Crystal  Space group  System  Theory  Result  experiment
GaAlN2  P3m1  +4.5% biaxial strain in the (0001) plane  PBEsol  a 3.288 Å; c-axis lattice parameter 14.90 Å; D_calc 4.453 g cm⁻³; nearest-neighbor distance averaged over all atoms 1.938 Å; distance from gallium to the closest atom in its first coordination shell 1.971 Å; longest Ga bond length in the first coordination shell 1.986 Å  -
Ca6N2PAs  P4/mmm  -  PBEsol  a 4.690 Å; c-axis lattice parameter 9.380 Å; D_calc 3.013 g cm⁻³; nearest-neighbor distance averaged over all atoms 2.536 Å  -
BAlNSb  R3m  at 4 GPa  PBEsol  a 2.786 Å; c-axis lattice parameter 23.35 Å; D_calc 5.509 g cm⁻³; nearest-neighbor distance averaged over all atoms 1.955 Å  -
Sr5Al9  R-3m  -  PBE  a 5.866 Å; c-axis lattice parameter 35.72 Å; D_calc 3.187 g cm⁻³; nearest-neighbor distance averaged over all atoms 2.979 Å; distance from aluminum to the closest atom in its first coordination shell 2.715 Å; longest Al bond length in the first coordination shell 3.447 Å  a = 5.881, c = 35.71 Å (diffraction)
Al5P3As2  R3m  -  PBE  a 3.956 Å; c-axis lattice parameter 48.45 Å; D_calc 2.865 g cm⁻³; nearest-neighbor distance averaged over all atoms 2.403 Å  -
W₃TaSi₃Ge  Pmm2  -0.8% biaxial strain in the (100) plane  PBEsol  a 2.755 Å; b 4.805 Å; c-axis lattice parameter 8.977 Å; D_calc 12.43 g cm⁻³; nearest-neighbor distance averaged over all atoms 2.599 Å; distance from tantalum to the closest atom in its first coordination shell 2.659 Å  -
alpha-germanium(II) telluride  R3m  -1% biaxial strain in the (11-20) plane  PBEsol  a 4.137 Å; c-axis lattice parameter 10.38 Å; D_calc 6.439 g cm⁻³; nearest-neighbor distance averaged over all atoms 2.817 Å; distance from tellurium to the closest atom in its first coordination shell 2.817 Å; longest Te bond length in the first coordination shell 3.107 Å  unstrained GeTe (R3m): density 6.14 g/cm³; unstrained GeTe (rhombohedrally distorted NaCl type, R3m): a = 4.19, c = 10.6 Å
lead(II) metasilicate (PbSiO₃)  Pm3̄m  -0.8% biaxial strain in the (111) plane  PBE  a 3.730 Å; D_calc 9.064 g cm⁻³; nearest-neighbor distance averaged over all atoms 2.018 Å; distance from lead to the closest atom in its first coordination shell 2.628 Å; longest Pb bond length in the first coordination shell 2.647 Å; lattice strain perpendicular to the (111) planes 0.239 %  unstrained PbSiO3 (monoclinic, P2/c): density 6.49 g/cm³ (293 K)
PbSnBi2  R3m  -  LDA  a 4.291 Å; c-axis lattice parameter 23.52 Å; D_calc 9.880 g cm⁻³; nearest-neighbor distance averaged over all atoms 3.131 Å  -
Ba3V2MoO9  P1  -  PBE+U  a 5.790 Å; b 5.799 Å; c-axis lattice parameter 14.24 Å  -
SnGe₂Si  Cm  Cm order with 62% unlike pairs  PBE  a 13.86 Å; b 4.174 Å; c-axis lattice parameter 7.241 Å; D_calc 4.700 g cm⁻³; nearest-neighbor distance averaged over all atoms 2.483 Å; conventional unit cell angle β 99.95 degrees  -
MoWS₃Se  Cm  -  PBE+D3(BJ)  a 24.42 Å; b 3.186 Å; c-axis lattice parameter 5.520 Å; D_calc 7.055 g cm⁻³; nearest-neighbor distance averaged over all atoms 2.423 Å; conventional unit cell angle β 94.31 degrees  -
hafnium(III) nitride (HfN)  P6₃/mmc  -  LDA  a 3.100 Å; c-axis lattice parameter 5.349 Å; D_calc 14.36 g cm⁻³; nearest-neighbor distance averaged over all atoms 2.234 Å  HfN (cubic, Fm-3m): density 13.84 g/cm³ (theoretical)
AlGa₅P₆  Pm  -  PBEsol  a 6.663 Å; b 3.850 Å; c-axis lattice parameter 9.425 Å; D_calc 3.856 g cm⁻³; nearest-neighbor distance averaged over all atoms 2.355 Å; conventional unit cell angle β 90.02 degrees  -
brannerite-type zinc metavanadate  -  -0.8% biaxial strain in the (001) plane  r2SCAN  a 9.178 Å; b 3.469 Å; c-axis lattice parameter 6.630 Å; D_calc 4.451 g cm⁻³; nearest-neighbor distance averaged over all atoms 1.744 Å; distance from zinc to the closest atom in its first coordination shell 1.972 Å  ZnV2O6 (monoclinic ambient phase, C2/m): a = 9.265, b = 3.524, c = 6.589 Å (300 K, powder XRD, on the paper's own axes); unstrained ZnV2O6 (C2): density 4.38 g/cm³ (single crystal, X-ray density)
ScSbSeTe₂  P2₁/m  -  r²SCAN+D3(BJ)  a 7.384 Å; b 4.050 Å; c-axis lattice parameter 10.44 Å; D_calc 5.517 g cm⁻³; nearest-neighbor distance averaged over all atoms 2.764 Å; conventional unit cell angle β 105.1 degrees  -